| Crystal | Symmetry | System | Method | Calculated lowest direct bandgap [eV] | experimental value |
|---|---|---|---|---|---|
| hafnium(IV) silicate (HfSiO4) | Pmmm | at 5 GPa | HSE06@PBE | 3.916 | - |
| monoclinic ZrO2 | P21/c | -1.5% biaxial strain in the (001) plane | HSE06@PBE | 5.699 | unstrained ZrO2 (monoclinic, P21/c): smallest direct gap = 5.3 eV (electron energy loss spectroscopy) |
| In3Al2GaN6 | P31m | - | HSE06@PBE | 1.862 | - |
| ordered ZrS1.5Se0.5 | P3m1 | - | HSE06@PBE | 2.101 | - |
| InB7N8 | Imm2 | - | vdW-DF2 | 0.582 | - |
| wurtzite ZnSe | P63mc | -1.5% biaxial strain in the (0001) plane | MS2 | 1.726 | unstrained ZnSe (wurtzite, P63mc): band gap = 2.8 eV (300 K, direct) |
| LaYIn2O6 | P3m1 | at 9 GPa | DFT-LDA | 1.868 | - |
| Pb2HfTiO6 | Pmm2 | - | GGA-PBE | 2.380 | - |
| Zr3Si3N8 | C2 | at 4 GPa | r²SCAN | 1.937 | - |
| lead zirconium oxide (PbZrO3) | Amm2 | +3% biaxial strain in the (100) plane | r²SCAN | 3.469 | - |
| InGaB2N4 | P-42m | - | HSEsol | 3.036 | - |
| Pb2InSbO6 | P4/mmm | - | HSE06@PBE | 2.698 | - |
| CuAlAsCl | R3m | +2.4% biaxial strain in the (0001) plane | r²SCAN | 1.604 | - |
| ordered Ga0.25Al0.75N | Pm | +2.25% biaxial strain in the (001) plane, other dimensions held | GGA-PBEsol | 3.111 | Ga0.25Al0.75N (alloy, wurtzite, P63mc): band gap = 5.25 eV (film, 300 K, deep-UV photoluminescence) |
| NaInCl4 | R-3m | at 3 GPa | HSE06@PBE | 3.901 | - |
| macedonite (lead titanium oxide) | - | - | GGA-PBEsol | 2.359 | - |